DFT results

| Crystal | Space group | Case | observed | Method | Theoretical bandgap energy [eV] |
|---|---|---|---|---|---|
| FeCl3 | Pm-3m | at 8 GPa | - | SCAN | 1.1 |
| trigonal ordered In0.5Ga0.5Sb | P3m1 | -3% biaxial strain parallel to (10-10), zero out-of-plane strain | unstrained In0.5Ga0.5Sb (alloy, F-43m): band gap 0.43 eV | DFT-PBEsol | 0.0 |
| orthorhombic S5Ta2 | Pmmn | - | - | HSE06@PBE | 1.7 |
| HfS3Se3W2 | - | free-standing 2D crystal | - | HSE03 | 0.7 |
| trigonal CGe2Si3 | P3m1 | +3% biaxial strain parallel to (0001), zero out-of-plane strain | - | optB88-vdW | 0.0 |
| H2O2Zn | - | free-standing 2D crystal | - | hybrid DFT (HSE06) | 3.9 |
| monoclinic CHf2N2Zr | C2 | Imm2-ordered | - | DFT (LDA) | 0.0 |
| trigonal BrIMg | P3m1 | ε_[11-20] = +1.6%, uniaxial | - | HSE06@PBE | 4.1 |
| cubic Ba2HfO6Zr | Fm-3m | - | - | GW (G₀W₀@PBE) | 4.8 |
| orthorhombic diniobium pentoxide | Pmmn | - | Nb2O5 (amorphous): band gap 3.4 eV | PBE0+D3(BJ) | 4.3 |
| Sn2SiGeO8 | Pmmn | - | - | DFT-PBEsol | 1.6 |
| PbGe2Se3 | P-3m1 | +1.6% biaxial strain in the (0001) plane | - | DFT (LDA) | 0.0 |
| monoclinic Bi2NbO10Ta | Pm | in the unit cell of TaNbV2O10 | - | hybrid DFT (HSE06) | 2.0 |
| trigonal ordered Mg0.5Zn0.5O | P3m1 | - | Mg0.5Zn0.5O (alloy, P63mc): band gap 4.5 eV (film) | DFT-PBEsol | 1.6 |
| monoclinic Al4Mo6Nb5Ta | C2 | -1.2% (001) biaxial strain | - | DFT-PBE | 0.0 |
| tetragonal BrHgI | P-4m2 | - | BrHgI (alloy, Cmc21): band gap 2.7 eV (approximate absorption edge from UV-vis diffuse reflectance) | PBE+D3(BJ) | 0.9 |